Simulation summary

Sn2AuSb in R-3m, (11-20) facet, thickness t = 4.2 Å | hybrid DFT (HSE06) (remark: doubtful) | electron work function 4.6 eV
Sc2InN3 in P4/mmm, neutral In vacancy, 48-atom cell, from the pure elements | DFT-PBEsol | E_form 4.4 eV
GaCuTeS in Cc | DFT (r2SCAN) | formation energy per atom -0.5 eV atom⁻¹
MoWGe4 in Cmmm, (0 1 0) facet, thickness t = 8.2 Å | DFT (r2SCAN) | density of states within about 0.2 eV of the Fermi energy 0.555 states/eV per atom
HfPdCuIn in F-43m, (110) surface, 9.1 Å film | DFT (r2SCAN) | mean nearest-neighbour distance 2.728 Å | distance between the top and bottom atomic planes of the slab 7.015 Å | minimum nearest-neighbour distance 2.688 Å
TiK2F5 in Immm | DFT (r2SCAN) | maximum site-projected spin moment 0.780 μB | density of states within about 0.2 eV of the Fermi energy 0.314 states/eV per atom | spin polarisation near the Fermi level 100 %
HfPd9Bi2 in P4/mmm, neutral N interstitial, 24-atom cell, from the pure elements | PET-MAD-S 1.6 (machine-learned potential) | E_form 1.1 eV
Fe3Al (triiron aluminide) in P63/mmc, (0001) facet, thickness t = 10.3 Å | DFT (r2SCAN) | specific surface energy 2.1 J m-2
6R-tantalum diselenide, N_Se (site 3 of 4), 1 out of 16 | rVV10 | energy of substitution 0.5 eV
AlP (aluminum phosphide) in P42/mnm, (0 0 1) facet, thickness t = 11.7 Å | DFT-PBEsol | ionisation energy 5.6 eV
BC8 silicon, Co_Si, 1 out of 64 | hybrid DFT (HSE06) (remark: doubtful) | theoretical maximum gap around the Fermi energy 0.240 eV | theoretical E_gap (HOMO-LUMO) 0.000 eV [experimental value: undoped Si (BC8, Ia-3): band gap 0.03 eV (direct)]
Pb2SeTe in P4/nmm | hybrid DFT (HSE06) | theoretical direct band gap 0.811 eV [experimental value: PbSe0.5Te0.5 (alloy, Fm-3m): band gap 0.3 eV (300 K, optical gap)]
MoTi2Ge2Si4 in C222, (0 0 1) facet, thickness t = 19.6 Å | r2SCAN+SOC | electron work function 3.7 eV
Zn3CdSe3Te in R3m | Stillinger-Weber (force field) | single-crystal elastic constant C44 28.52 GPa | highest Γ-point phonon frequency of the simulation cell 315.8 cm^-1 | VRH Poisson's ratio 0.297 | longitudinal acoustic velocity (polycrystalline average) 4.393 km s⁻¹ | polycrystalline shear wave velocity 2.362 km s⁻¹ | Debye temperature (elastic) 267.0 K
ZrHfS2Te2 in C2/m | r2SCAN+SOC | theoretical band-gap energy 0.0 eV
MgAg3Ga3 in R-3, neutral Ag-on-Mg antisite, 28-atom cell, from the pure elements | DFT-PBEsol | E_form 0.7 eV
CdAlSbSe in R3m, (11-20) surface, 10.8 Å film | r2SCAN+D4 | specific surface energy 0.6 J m-2
Ni4InSn6 in I-42m | hybrid DFT (HSE06) (remark: doubtful: it includes the strain energy of another functional's geometry) | formation energy per atom -0.1 eV atom⁻¹
AgInSn in F-43m, Ga substituting for In, 1 in 8 | TPSS (remark: doubtful: it includes the strain energy of another functional's geometry) | energy of substitution 0.1 eV
Hf2SSe3 in P21/m | MACE-MPA-0+D3(BJ) (machine-learned potential) | lowest ω_opt(Γ) (< 0 if imaginary) 38.59 cm^-1
Ti2WMoC4 in R3m, (11-20) surface, 7.6 Å film | hybrid DFT (HSE06) | electron work function 3.9 eV
YCo2Ge2 in P4/nmm, (100) surface, 8.0 Å film | HSEsol | theoretical band-gap energy 0.0 eV
Sn2Rh2Sr in I4/mmm, (1 0 0) facet, thickness t = 8.8 Å | HISS | density of states within about 0.2 eV of the Fermi energy 0.359 states/eV per atom
CsCl-type ZnSc, Zn_Sc (q = 0), 32-atom supercell | DFT (r2SCAN) | average outward movement of the atoms coordinating the defect site -0.058 Å | maximum host-atom displacement 0.068 Å